DFT results

| crystal | symmetry | functional | remark | result | measured |
|---|---|---|---|---|---|
| cubic diindium trioxide | - | HSE06 | - | calculated least direct gap 2.63 eV; calculated band gap with spin-orbit coupling 2.62 eV; density 7.07 g/cm³; energy above competing phases -533 meV/atom | optical gap 3.7 eV (roughly, the onset of strong absorption, above a weak onset, at an unstated temperature), band gap 2.8 eV (indirect), density 7.179 g/cm³ (D5_3) |
| RbHf2N3 | P-3m1 | PBEsol | - | calculated least direct gap 2.11 eV; calculated band gap with spin-orbit coupling 1.40 eV | - |
| Tl2SrTe2 | P-3m1 | HSE06 | - | calculated least direct gap 1.92 eV; calculated band gap with spin-orbit coupling 1.14 eV | - |
| U3Ni3Sb4 | I-43d | HSE06 | - | calculated least direct gap 1.18 eV | band gap 0.27 eV (Y3Au3Sb4 type, polycrystal, thermal gap from exp(Eg/2kT) fit above about 230 K, resistivity and Hall effect) |
| ordered MgSe0.2S0.8 | R-3m | HSE06 | - | calculated least direct gap 3.92 eV; calculated band gap with spin-orbit coupling 3.40 eV | - |
| CaCu2TiO4 | P2/c | HSE06 | - | calculated least direct gap 2.90 eV | - |
| K4CaF6 | R-3c | HSE06 | - | calculated least direct gap 8.40 eV | - |
| Nd2Te3O12 | C2/c | HSE06 | 4f levels left out | calculated least direct gap 3.33 eV | - |